K2PtBr4 in P4/mmm
functional: PET-MAD-S 1.6 (machine-learned potential)
volume: 33.6 Å³/atom

SnSiO4 in Cmmm
functional: SevenNet-l3i5 (machine-learned potential)
volume: 10.1 Å³/atom

Al$_{2}$AsP in P$\bar{4}$m2, 1 + 1 superlattice
functional: PET-OMat-S+D3(BJ) (machine-learned potential)
volume: 21.5 Å³/atom

CaMg$_{3}$S$_{4}$ in Pm$\bar{3}$m
functional: DFT-PBEsol
volume: 18.8 Å³/atom

zinc-blende InP in F-43m
functional: GFN1-xTB (tight binding)
volume: 26.7 Å³/atom
measured: volume 25.03 Å³/atom (diffraction)

Sr$_{2}$ZnN$_{2}$ in I4/mmm
functional: DFT-PBEsol
volume: 18.5 Å³/atom
measured: volume 19.24 Å³/atom (diffraction)

Nb2TiC3 in P-3m1
functional: DFT-PBE
volume: 10.9 Å³/atom

fluorite-type LuH$_{2}$
functional: DFT-PBE
volume: 10.5 Å³/atom
measured: volume 10.62 Å³/atom (diffraction)

Li3Al2 in R-3m
functional: PET-OMAD-S (machine-learned potential)
volume: 15.9 Å³/atom

MgGeN$_{2}$ in P3m1
functional: DFT-r2SCAN
volume: 11.9 Å³/atom

zinc-blende CdS in F-43m, -0.75% biaxial strain in the (111) plane
functional: DFT (LDA)
volume: 23.8 Å³/atom
measured: unstrained CdS (F-43m): volume 24.81 Å³/atom (diffraction)

C in Fd-3m
functional: Tersoff (force field)
volume: 5.7 Å³/atom
measured: volume 5.67 Å³/atom (303 K, diffraction)